[r2SCAN meta-GGA] Mg5Sc3 (space group I4/mmm): density of states within about 0.2 eV of the Fermi level = 0.834 states/eV per atom
[GGA-PBEsol] Sr2AgSb (space group R-3m): elastic constant C11 = 71.32 GPa, elastic constant C12 = 21.26 GPa, elastic constant C13 = 22.70 GPa, elastic constant C33 = 69.55 GPa, elastic constant C44 = 26.51 GPa
[r²SCAN+rVV10] ordered Cd0.2Mg0.4Zn0.4S0.2Te0.8 (space group Cm): hole mass (harmonic mean over directions) = 0.489 m_e, energy of mixing from CdZn4STe4 and CdMg4STe4 in the Imm2 structure = 11.21 meV/atom
[HSE06 hybrid DFT] LaCuIn3 (space group I4mm) (remark: doubtful: it includes the strain energy of another functional's geometry): formation energy = -0.49 eV/atom
[r²SCAN+rVV10] ordered BiScS0.5Te2.5 (space group R3m): lowest optical phonon at the zone centre (negative if imaginary) = 17.37 cm⁻¹
[r2SCAN meta-GGA] CoNi3Pt2 (space group P3m1): density = 13.75 g/cm³, mean distance to the nearest neighbour = 2.508 Å, lattice constant a = 2.629 Å, lattice constant c = 12.61 Å, mean distance from the Pt site to its 12 nearest neighbours = 2.705 Å
[r2SCAN meta-GGA] Ti2MoAlN2 (space group Imm2), pressure: 12 GPa: lattice constant a = 4.090 Å, lattice constant b = 4.079 Å, lattice constant c = 8.158 Å, density = 6.019 g/cm³, mean distance to the nearest neighbour = 1.989 Å, shortest distance from Ti to its first shell of neighbours = 2.011 Å
[GGA-PBEsol] BaAl2PbO6 (space group R-3): elastic Debye temperature = 401.9 K
[PET-OMAD-S (machine-learned potential)] MgIn2 (space group Cmmm): volume = 23.8 Å³/atom
[HSE06 hybrid DFT] L10 MnPd (space group P4/mmm) (remark: not the ground state): volume = 15.6 Å³/atom; vs experiment: volume 14.84 Å³/atom (diffraction)
[r²SCAN0] ordered GeS0.5Te0.5 (space group R3m), pressure: 6 GPa: calculated band gap = 0.80 eV
[GGA-PBEsol] ordered In0.6Al0.4P (space group Imm2): mean electron effective mass = 0.12 m_e
[GGA-PBEsol] CsMg2GaSe4 (space group I-42m): formation energy = -0.96 eV/atom
[HSE06 hybrid DFT] ScCuO2 (space group C2/m): onset of strong absorption (10 per μm) = 3.824 eV, reflectance at 589 nm = 12.96 %, refractive index at 589 nm = 2.125, extinction coefficient at 589 nm = 0.000, refractive index at 193 nm = 1.843, extinction coefficient at 193 nm = 0.822
[DFT-LDA] rock-salt SiC (space group Fm-3m): formation energy = 0.41 eV/atom; vs experiment: SiC (phase not stated): formation enthalpy -65.3 kJ/mol (298 K)
[TM] Ti3Mo3PtAl (space group R3): formation energy = -0.38 eV/atom
[optB88-vdW] K2AuBr2Cl2 (space group Cmmm) (remark: doubtful: it includes the strain energy of another functional's geometry): energy of mixing from K2AuBr4 and K2AuCl4 in the P4/mmm structure = -1.530 meV/atom
[GGA-PBEsol] Au3PS4 (space group P-43m): lowest optical phonon at the zone centre (negative if imaginary) = -26.31 cm⁻¹
[r2SCAN meta-GGA] MgPd3Ag2 (space group P-3m1): density of states within about 0.2 eV of the Fermi level = 0.192 states/eV per atom
[r2SCAN meta-GGA] CaRhNiSi2 (space group I-4m2), +2.4% [110] uniaxial strain: density of states within about 0.2 eV of the Fermi level = 0.559 states/eV per atom, energy relative to the unstrained cell = 3.787 meV/atom, uniaxial stress, positive in tension = 2.872 GPa
[GGA-PBEsol] TiNi2In (space group Fm-3m): volume = 13.8 Å³/atom
[r2SCAN meta-GGA] Rb2PbZn2S4 (space group C2/m): mean electronic relative permittivity = 4.969, long-wavelength refractive index (mean over directions) = 2.229
[r²SCAN+D3(BJ)-ATM] caesium niobate (space group R3m): mean electronic relative permittivity = 4.410, long-wavelength refractive index (mean over directions) = 2.100, birefringence (extraordinary less ordinary index) = -0.189
[PET-OMAD-S+D3(BJ) (machine-learned potential)] HgHCl (space group P1): formation energy = -0.33 eV/atom
[r2SCAN meta-GGA] HfZrSbN (space group P-6m2): calculated band gap = 0.00 eV
[HSE06 hybrid DFT] La2P (space group I41/amd): lowest optical phonon at the zone centre (negative if imaginary) = 70.85 cm⁻¹
[GGA-PBEsol] PbAgBi (space group P63mc): elastic constant C33 = 51.70 GPa, elastic constant C44 = 22.43 GPa, Poisson's ratio (Hill average) = 0.389, longitudinal speed of sound in a polycrystal = 2.547 km/s, transverse speed of sound in a polycrystal = 1.088 km/s, elastic Debye temperature = 121.7 K
[r2SCAN meta-GGA] Ta2NbN3 (space group Ima2): volume = 11.4 Å³/atom
[r2SCAN meta-GGA] Mn2CoAl (space group F-43m), +0.5% [001] uniaxial strain: volume = 12.9 Å³/atom
[r²SCAN+D3(BJ)] ordered BaI1.5Br0.5 (space group P-4m2) (remark: doubtful): mean electron effective mass = 0.66 m_e
[rVV10] TaPt2SSe5 (space group P3m1), -0.8% biaxial strain in the (0001) plane: volume = 22.1 Å³/atom
[MS1] Ba4Li3AgAs4 (space group Imm2) (remark: doubtful: it includes the strain energy of another functional's geometry): formation energy = -1.03 eV/atom